First-principles data

Crystal	Space group	Theory	Result	experiment
MgSiO2(CO3)	P1	r²SCAN+rVV10	calculated direct band gap 4.45 eV	-
copper tantalum oxide (CuTaO₃)	C2/m, monoclinic	HSE06	calculated direct band gap 2.98 eV	CuTaO3 (R-3c): band gap = 2.23 eV (powder, diffuse reflectance)
V2OI2	I4/mmm	HSE06	calculated direct band gap 2.57 eV	-
lithium fluoride (LiF)	Fm3̄m, cubic	HSE06	calculated direct band gap 11.67 eV	band gap = 13.6 eV (direct)
MgBe2H6	P21/c	HSE06	calculated direct band gap 5.06 eV	-
F13 H4 Mo2 N1	C2, monoclinic	HSE06	calculated direct band gap 5.02 eV	-
Po1 Se1 Te1	P3̄m1, trigonal	rev-vdW-DF2	calculated direct band gap 0.28 eV	-
chalcopyrite CdSiAs₂	I4̄2d, tetragonal	HSE06	calculated direct band gap 1.43 eV; mass density 5.03 g/cm3; E_compound − E_competing phases -42 meV atom⁻¹	band gap = 1.55 eV (chalcopyrite), density = 5.12 g/cm³ (chalcopyrite, from lattice constants)
C1 Mg1 N2	I4̄2d, tetragonal	r²SCAN+rVV10	calculated direct band gap 4.85 eV	-
orthorhombic Bi2Se3	Pnma	r²SCAN+D4	calculated direct band gap 1.29 eV	Bi2Se3 (tetradymite, R-3m): band gap = 0.27 eV (298 K)
chalcopyrite AgInS2	I-42d	HSE06	calculated direct band gap 1.47 eV	band gap = 1.87 eV (chalcopyrite, direct)
Al2 N2 O3 Sc1 Y1	Cmcm, orthorhombic	HSE06	calculated direct band gap 3.77 eV	-
ordered Mg₀.₅Zn₀.₅S	Pnma, orthorhombic	r²SCAN	calculated direct band gap 2.54 eV	-
CrS	C2/c	HSE06	calculated direct band gap 1.86 eV	-
Mg3 N2 Se2 V1	P2₁/c, monoclinic	r²SCAN+rVV10	calculated direct band gap 0.46 eV	-
CsInO2	I-42d	HSE06	calculated direct band gap 3.37 eV	-
Li4HgS3	Amm2	HSEsol	calculated direct band gap 3.70 eV; mass density 3.70 g/cm3; E_compound − E_competing phases 27 meV atom⁻¹	-
MnGeO2(BO3)	P21/c	r²SCAN+U	calculated direct band gap 1.76 eV	-
CaLaCu2O4	Pmma	HSE06	calculated direct band gap 2.70 eV; mass density 5.20 g/cm3; E_compound − E_competing phases 131 meV atom⁻¹	-
calcium iron oxide (CaFe₃O₄)	I4̄2m, tetragonal	HSE06	calculated direct band gap 2.54 eV	-
CaTe	P63/mmc	HSE06	calculated direct band gap 2.89 eV	-
ruthenium oxide (Ru₂O₃)	R3̄c, rhombohedral	HSE06	calculated direct band gap 0.77 eV	-
magnesium scandium aluminum selenide (MgScAlSe₄)	Imma, orthorhombic	HSE06	calculated direct band gap 1.41 eV; calculated band gap including spin-orbit coupling 1.27 eV	-
Al1 H6 Ir1 O6	P2₁, monoclinic	HSE06	calculated direct band gap 4.76 eV	-